First-principles data

Q: What does hybrid DFT (HSE06) give for SrCa2Ti2O7 in Cmc2_1, #36?
A: The theoretical least direct gap is 3.76 eV, the density is 4.28 g/cm³ and the energy above competing phases is 26 meV/atom.

Task: estimate the DFT (r2SCAN) result for Sc2TcSi2 in C2/m, #12.
Answer: volume 18 Å³ per atom

Q: What does DFT (r2SCAN) give for Mg2GeSiN4 in I-42m, #121?
A: The theoretical band gap is 2.7 eV.

Task: estimate the DFT (r2SCAN) result for LuHgIn(11-20) in P6_3mc, #186.
Answer: surface energy 1.1 J/m²

Task: estimate the HSE06+D3 result for HgZnSn2As4 in I-4, #82.
Answer: theoretical least direct gap 0.27 eV, theoretical band gap with spin-orbit coupling 0.14 eV, density 6.48 g/cm³ and energy above competing phases 18 meV/atom

Q: What does r2SCAN+rVV10 give for La5Sb4Te(105) in Immm, #71?
A: The work function is 3.4 eV.

Q: What does DFT (r2SCAN) give for Sc4GaS2 in Cmcm, #63?
A: The volume is 20 Å³ per atom.

Task: estimate the r2SCANh result for defect chalcopyrite HgGa2Se4.
Answer: volume 26 Å³ per atom

Q: What does DFT (r2SCAN) give for Mn3GaC in Pm-3m, #221?
A: The volume is 13 Å³ per atom.
Measurements on it find a volume of 11.83 Å³/atom (diffraction).

Q: What does r2SCAN+rVV10 give for CdAlBiTe in Pmn2_1, #31?
A: The formation energy is -0.2 eV per atom.

Task: estimate the r2SCAN+U result for Mg2CoV2O8 in Cmce.
Answer: theoretical least direct gap 2.80 eV

Q: What does phonons at Γ and the response to a field (r2SCAN+rVV10) give for Cd3Te2Se in Imm2, #44 (temperature: 600, bands: hse06, carriers: holes, doping: 19)?
A: The static permittivity, as AMSET was given it is 10.4 and the polar phonon's effective energy is 22 meV.

Q: What does a photodiode's simulation (drift-diffusion, with HSE06's gap and carriers and r2SCAN's spectrum) give for CaZrN2 in R-3m (remark: for evenly absorbed light, since the calculation absorbs none)?
A: The photodiode bandwidth is 41.52 GHz and the saturation current density is 51497.8 A/cm².

Q: What does r2SCANh give for Li2MgGeO4 in Pmn2_1, #31?
A: The static dielectric constant is 6.

Task: estimate the r2SCAN+rVV10 result for ordered Hf0.5Ti0.5N(210) in P4/mmm, #123.
Answer: work function 2.8 eV

Task: estimate the r2SCAN, with HSE06's ε∞ result for SrLaMgRuO6 in P2_1, #4.
Answer: highest vibration at Γ, with the longitudinal shift 745 cm⁻¹ and static birefringence 0.406

Task: estimate the r2SCAN+rVV10 result for CrReO4 in C2/m.
Answer: density 8.24 g/cm³, energy above competing phases -13 meV/atom, cohesive energy 5.92 eV/atom and states at Fermi level 0.10 per eV per atom

Q: What does r2SCAN's bands fitted to HSE06's (with spin-orbit coupling) give for Cu2GaAlTe4 in I-4, #82?
A: The band gap of the bands used, in HSE06 with spin-orbit coupling is 1.39 eV.

Task: estimate the hybrid DFT (HSE06) result for CeSiBO5 in P3_1, #144 (remark: the magnetic order is undecided).
Answer: magnetic moment 0.1 μB per atom

Q: What does r2SCAN+U give for mullite-type YMn2O5?
A: The free path beyond which half of the heat is carried at 300 K by the Boltzmann equation in r2SCAN+U is 67.2 nm, the share of the heat-carrying phonons' scattering that is by four-phonon collisions at 300 K by the Boltzmann equation in r2SCAN+U is 2.8 % and the rise in the lattice thermal conductivity in r2SCAN+U at 300 K with one isotope of each element is 0.36 %.

Task: estimate the DFT (r2SCAN) result for Mg2NiZn3 in R-3m, #166.
Answer: shear modulus 62 GPa and Young's modulus 152 GPa

Q: What does r2SCAN+rVV10 give for β-CdP2 in P43212?
A: The shear modulus is 29 GPa and the Young's modulus is 77 GPa.

Q: What does DFT (r2SCAN) give for NaSi3BO8 in P-1, #2?
A: The density is 2.78 g/cm³, the energy above competing phases is 0 meV/atom and the cohesive energy is 6.25 eV/atom.
In experiments on it, the density is 2.78 g/cm³ (reedmergnerite, measured specific gravity).

Q: What does Boltzmann equation in r2SCAN give for MgZn2As2 in P-3m1 (temperature: 300)?
A: The mean lattice thermal conductivity in r2SCAN at 300 K is 2.47 W/(m K), the lattice thermal conductivity in its worst direction at 300 K by the Boltzmann equation in r2SCAN is 1.79 W/(m K), the ratio of the best direction's lattice thermal conductivity to the worst's at 300 K by the Boltzmann equation in r2SCAN is 1.57, the mean width of the phonons, as a share of their frequency, at 300 K by the Boltzmann equation in r2SCAN is 5.74 % and the share of the lattice thermal conductivity that is tunnelling between modes at 300 K by the Boltzmann equation in r2SCAN is 11.34 %.